Calculated properties

Within r²SCAN, 1L-WSe₂ after removal of 1 Se and introduction of 2 O (structure no. 72385b) is found to have an E_rel (start = 0) of -0.23 eV.
Within PBEsol, Ti2Ag2N (P-3m1) is found to have a volume of 14.0 Å3/atom.
As measured, SrHCl (P4/nmm) has a volume of 19.50 Å³/atom (diffraction). tetragonal SrHCl (#129) was studied in r²SCAN, where its volume equals 19.6 Å3/atom.
CrVO4-type TiPO₄ (#63) was studied in r²SCAN, where its formation energy per atom equals -2.78 eV/atom.
Within r²SCAN, cubic RhLaSi (#198) is found to have a formation energy per atom of -1.05 eV/atom.
Within PBE, the +2% strained Rh₃Ru/Ru/Ir(111) surface is found to have an ε_d of -1.95 eV, a lowest second-layer exchange energy of 0.44 eV, an OH adsorption energy relative to the scaling line of -0.04 eV and an overpotential for oxygen electroreduction of 1.52 V.
SrPt3 (R-3m) was studied in r²SCAN, where its volume equals 19.3 Å3/atom.
Experiment gives PbI2 (R-3m) a volume of 41.84 Å³/atom (diffraction). Within r2SCAN+rVV10, 6R-PbI₂ is found to have a volume of 42.6 Å3/atom.
SnSe containing 10^19.9 Na atoms/cm³, grown at 500 °C and anion richness 1 (0 = anion-poor, 1 = anion-rich) was studied in HSE (33% exact exchange) defect energies in mass action, where its decimal logarithm of the hole number density per cubic centimetre equals 19.90, its log10 of the compensating charge density in cm⁻³ equals 16.76, its log10 dopant solubility [cm^-3] equals 19.61 and its dopant supersaturation equals 0.100 eV.
tetragonal ZnS₂ (#113) was studied in r²SCAN, where its net magnetization equals 0.00 μB/atom.
In the lab, AlOCl (Pmmn) shows a formation enthalpy of -794.8 kJ/mol (powder, 298 K, solution calorimetry). Within HSE06+D3, orthorhombic AlOCl (#59) is found to have a formation energy per atom of -2.57 eV/atom.
As measured, WMgO4 (P2/c) has a volume of 11.00 Å³/atom (diffraction). Within rev-vdW-DF2, cubic WMgO₄ (#216) is found to have a volume of 26.6 Å3/atom.
Within r²SCAN, rhombohedral USrN₂ (#166) (remark: the magnetic order is undecided) is found to have a net magnetization of 0.00 μB/atom.
GaAs, doped with 10^17.2 cm⁻³ Be, grown at 575 °C with anion share 0.5 and 10^−1 bar of hydrogen, annealed at 450 °C was studied in HSE (33% exact exchange) defect energies in mass action (remark: in holes, at the solubility limit), where its log10 doping limit (cm⁻³) equals 19.47.
Within r2SCAN+U, cubic perovskite CrSrO₃ (#221) is found to have a net magnetization of 0.00 μB/atom.
tetragonal AlRu₄Si₃ (#139) was studied in r²SCAN, where its volume equals 12.5 Å3/atom.